Calculated properties

We ran PBEsol on Lu3Bi3Al2N (Fmm2) and found that its density is 9.138 g/cm³, its mean distance to the nearest neighbour is 2.645 Å, its lattice constant a is 6.920 Å, its lattice constant b is 10.43 Å and its lattice constant c is 12.28 Å. When cubic CeS (Fm-3m, cubic) is calculated with PET-OMat-S (machine-learned potential), the shear modulus (Hill average) is 40.87 GPa, the Young's modulus (Hill average) is 103.4 GPa, the elastic constant C11 is 205.9 GPa, the elastic constant C12 is 6.95 GPa, the elastic constant C44 is 20.29 GPa and the Poisson's ratio (Hill average) is 0.265. We ran r2SCAN on monoclinic H6InGaN2F6 (Cm, monoclinic) ((001) in-plane biaxial strain of +2%) and found that its electron effective mass is 0.55 m_e. We ran TASK on CdP2 (Pna21) (at 4 GPa) and found that its electron effective mass is 0.53 m_e. We ran PBEsol on pyrochlore Lu2V2O7 (Fd-3m) (spins alternating (001) planes) and found that its volume is 10.9 Å³/atom. We ran mBEEF on orthorhombic TcUC2 (Pnma, orthorhombic) (shear strain of +3% between the [001] and [100] directions) and found that its density of states within about 0.4 eV of the Fermi level is 1.219 states/eV per atom. We ran r2SCAN+rVV10 on monoclinic Ag3Pd3CaSr2Ba3 (C2, monoclinic) and found that its volume is 29.8 Å³/atom. We ran WC on TaNb2Co2Al7 (Cm) (+1.5% uniaxial strain along [010]) and found that its density of states within about 0.4 eV of the Fermi level is 0.671 states/eV per atom. When rhombohedral Zn4PbTe5 (R-3m, rhombohedral) is calculated with PET-OMAD-S (machine-learned potential), the lowest optical phonon at the zone centre (negative if imaginary) is -29.63 cm⁻¹. We ran r2SCAN+D3(BJ) on tetragonal XeF2 (I4/mmm, tetragonal) (uniaxially strained by -0.75% along [001]) and found that its electron effective mass is 1.35 m_e. When rhombohedral TlGdSe2 (R-3m, rhombohedral) is calculated with MACE-MPA-0 (machine-learned potential), the formation energy is -1.41 eV/atom. When monoclinic NbOBrI2 (C2/m, monoclinic) (pressurized to 4 GPa) is calculated with GW (G₀W₀@r2SCAN), the computed band gap is 1.84 eV. We ran PBEsol on tetragonal AgZrMg (P4/nmm, tetragonal) and found that its density of states within about 0.2 eV of the Fermi level is 0.398 states/eV per atom. When orthorhombic Rb2Cs2TeSe (Imma, orthorhombic) is calculated with vdW-DF, the computed band gap is 1.84 eV. We ran r2SCAN on Sr3Cd2O5 (Immm) and found that its formation energy is -2.17 eV/atom. When tetragonal ZnPd3Y2Si4 (P-4m2, tetragonal) is calculated with r2SCAN, the lattice constant a is 4.088 Å, the lattice constant c is 10.20 Å, the density is 6.569 g/cm³, the mean distance to the nearest neighbour is 2.557 Å, the shortest distance from Y to its first shell of neighbours is 3.100 Å and the longest distance from Y to its first shell of neighbours is 3.269 Å. When tetragonal PtMoTa2 (P4/mmm, tetragonal) is calculated with r2SCAN+SOC, the computed band gap is 0.00 eV. When Pb4SnS4Te (I4mm) (-0.5% uniaxial strain along [100]) is calculated with r2SCAN, the energy relative to the unstrained cell is 0.119 meV/atom and the uniaxial stress, positive in tension is -0.260 GPa. We ran HSE06 on monoclinic CdSr2GeN (P21/m, monoclinic) (-3% biaxial strain in (001), no Poisson relaxation) and found that its density of states within about 0.2 eV of the Fermi level is 0.321 states/eV per atom and its mean in-plane stress, positive in tension is -4.091 GPa. When ZnY2GeN4 (I-42m) is calculated with LDA, the hole mass (harmonic mean over directions) is 1.408 m_e, the shear modulus (Hill average) is 27.51 GPa, the Young's modulus (Hill average) is 77.31 GPa, the elastic constant C11 is 164.3 GPa and the elastic constant C12 is 122.4 GPa. When orthorhombic Al4N2AsSb (Pmm2, orthorhombic) ((100) in-plane biaxial strain of -1%) is calculated with LDA, the density of states within about 0.2 eV of the Fermi level is 0.229 states/eV per atom. When orthorhombic Sn3Ag3Y3SrBa2 (Imm2, orthorhombic) ((100) in-plane biaxial strain of +2%) is calculated with SevenNet-l3i5 (machine-learned potential), the energy relative to the unstrained cell is 2.062 meV/atom and the mean in-plane stress, positive in tension is 0.547 GPa. We ran DD-r2SCANH on C6H28N6S6Si2 (P-1) and found that its computed band gap is 5.78 eV. We ran rVV10 on triclinic C14H8Hg2I4S6 (P-1, triclinic) and found that its volume is 17.9 Å³/atom. As measured, it has a volume of 17.91 Å³/atom (100 K, diffraction). When hexagonal AuPt5 (P-62m, hexagonal) is calculated with EAM (force field), the volume is 15.5 Å³/atom. When monoclinic Y3MgLi2S6 (C2/m, monoclinic) is calculated with r2SCAN, the lattice constant a is 6.665 Å, the lattice constant b is 11.55 Å, the lattice constant c is 6.586 Å, the density is 3.460 g/cm³, the mean distance to the nearest neighbour is 2.674 Å and the β of the conventional cell is 109.6 °. We ran LDA on monoclinic CdLiKSe2 (C2/m, monoclinic) and found that its volume is 26.0 Å³/atom. We ran SOGGA on triclinic C10H12Cl2AgN4O2 (P-1, triclinic) (remark: doubtful: the average over energy may be far from the value at the Fermi level itself, and can even change the other way) and found that its density of states within about 0.4 eV of the Fermi level is 0.088 states/eV per atom. We ran rev-vdW-DF2 on MnPtSe4 (C2/m) and found that its volume is 20.5 Å³/atom. We ran r2SCAN on tetragonal Ga2Ni4FeMn (P4/mmm, tetragonal) (uniaxially strained by +3% along [001]) and found that its magnetic moment is 1.11 μB/atom. When Hf4CrN4 (I4/m) is calculated with PBEsol, the volume is 11.7 Å³/atom. We ran vdW-DF2 on Hf2TiIrO8 (C2/m) and found that its density of states within about 0.4 eV of the Fermi level is 0.317 states/eV per atom, its spin polarisation near the Fermi level is -40.70 % and its largest spin moment on one atom is 0.606 μB.